Computed values

* Sc5AlN6 [C2/m], (100) surface, 19.9 Å film: PET-MAD-S 1.6 (machine-learned potential) surface energy 1.3 J/m2
* Si2CGe [R3m], (11-20) surface, 8.4 Å film: RPBE (remark: doubtful: it includes the strain energy of another functional's geometry) surface energy 0.2 J/m2
* ordered Mg0.5Zn0.5O(100) slab [Cmmm, orthorhombic], t_film = 11.8 Å: DFT-r2SCAN calculated band gap 0.0 eV; vs measured: Mg0.5Zn0.5O (alloy, P63mc): band gap = 4.5 eV (film)
* LiPdGa2 [Fm-3m, cubic], neutral missing palladium atom, calculated in a cell of 32 atoms: DFT-r2SCAN mean outward shift of the defect site's first shell of neighbours -0.101 Å, largest shift of a host atom 0.101 Å
* Sc2AlN3(100) slab [Cmc21, orthorhombic], t_film = 10.6 Å: DFT (LDA) calculated smallest direct gap 0.949 eV
* ordered GaAs0.8Sb0.2 [Cm, monoclinic], neutral interstitial fluorine, 30-atom cell, chemical potentials of the pure elements: DFT-r2SCAN (remark: doubtful: it includes the strain energy of another functional's geometry) defect formation energy -2.1 eV
* anti-K2NiF4-type Ca4P2O(100) slab, t_film = 4.5 Å: DFT-PBE electron affinity 2.0 eV
* Pb5S4Te [R-3m], (11-20) surface, 8.6 Å film: PET-OMat-S (machine-learned potential) surface energy 0.2 J/m2
* SiO2 [C2], As substituting for O (site 3 of 5), 1 in 16: DFT-PBEsol calculated widest gap near the Fermi level 2.424 eV, calculated gap between filled and empty levels 1.020 eV; vs measured: undoped SiO2 (hexagonal, P3121): band gap = 8.9 eV (direct)
* IrSbTe(100) slab [Pca21, orthorhombic], t_film = 16.0 Å: HSE06@PBE ionization energy 5.2 eV
* InPtZn [Imma, orthorhombic]: DFT-r2SCAN density of states within about 0.4 eV of the Fermi level 0.300 states/eV per atom
* WMoTe4 [Cm], sheet, 3 layers: PBE+D3(BJ) calculated smallest direct gap 0.941 eV